NdTe2 (P4/nmm): calculated and measured properties

### Volume
| source | value | notes |
|---|---|---|
| r2SCAN+D3 | 30.55 Å³/atom | calculated |
| AM05 | 29.69 Å³/atom | calculated |
| HSE06+D3 | 28.86 Å³/atom | calculated |
| DFT (PBE) | 31.1 Å³/atom | calculated |
| r2SCAN0 | 30.73 Å³/atom | calculated |
| HSE06 hybrid DFT | 30.56 Å³/atom | calculated |
| MACE-MPA-0 (machine-learned potential) | 30.72 Å³/atom | calculated |
| PBE0 | 30.57 Å³/atom | calculated |
| DFT (PBEsol) | 29.33 Å³/atom | calculated |
| r2SCAN meta-GGA | 31.13 Å³/atom | calculated |
| PBE+D3 | 29.82 Å³/atom | calculated |
| r2SCAN-L | 31.11 Å³/atom | calculated |
| DFT-LDA | 28.93 Å³/atom | calculated |
| optB88-vdW | 31.23 Å³/atom | calculated |
| experiment | 29.30 Å³/atom | diffraction |

### Lattice constant c
| source | value | notes |
|---|---|---|
| vdW-DF-cx | 9.073 Å | calculated |
| PBE0 | 9.136 Å | calculated |
| HSE06 hybrid DFT | 9.132 Å | calculated |
| DFT-LDA | 8.938 Å | calculated |
| SCAN | 9.182 Å | calculated |
| DFT (PBE) | 9.153 Å | calculated |
| r2SCAN meta-GGA | 9.14 Å | calculated |
| B3LYP | 9.303 Å | calculated |
| DFT (PBEsol) | 9.016 Å | calculated |
| r2SCAN0 | 9.139 Å | calculated |
| vdW-DF2 | 9.404 Å | calculated |
| rVV10 | 9.202 Å | calculated |
| PBE+D3 | 9.035 Å | calculated |
| BLYP | 9.36 Å | calculated |
| experiment | 9.06 Å | Cu2Sb type |
| experiment | 9.026 Å | diffraction |

### Lattice constant a
| source | value | notes |
|---|---|---|
| r2SCAN+D4 | 4.504 Å | calculated |
| vdW-DF3-opt2 | 4.469 Å | calculated |
| AM05 | 4.433 Å | calculated |
| DFT-LDA | 4.407 Å | calculated |
| r2SCAN0 | 4.492 Å | calculated |
| r2SCAN meta-GGA | 4.518 Å | calculated |
| HSE06 hybrid DFT | 4.481 Å | calculated |
| revPBE+D3 | 4.428 Å | calculated |
| HSEsol | 4.436 Å | calculated |
| DFT (PBE) | 4.503 Å | calculated |
| DFT (PBEsol) | 4.431 Å | calculated |
| PBE0 | 4.481 Å | calculated |
| BEEF-vdW | 4.555 Å | calculated |
| B3LYP | 4.578 Å | calculated |
| experiment | 4.413 Å | diffraction |
| experiment | 4.377 Å | Cu2Sb type |

### Band gap
| source | value | notes |
|---|---|---|
| r2SCAN meta-GGA | 0.00 eV | calculated |
| rMS-RPBEl | 0.00 eV | calculated |
| optPBE-vdW | 0.00 eV | calculated |
| DFT (PBEsol) | 0.00 eV | calculated |
| r2SCAN+U, with Nd³⁺ and U = 5 eV, on the r2SCAN+rVV10 structure | 0.00 eV | calculated |
| PBEsol with Hubbard-I f levels, on the r2SCAN+rVV10 structure | 0.00 eV | calculated |
| HSE06 hybrid DFT | 0.00 eV | calculated |
| PBEsol+SOC | 0.00 eV | calculated |
| experiment | 0.48 eV | - |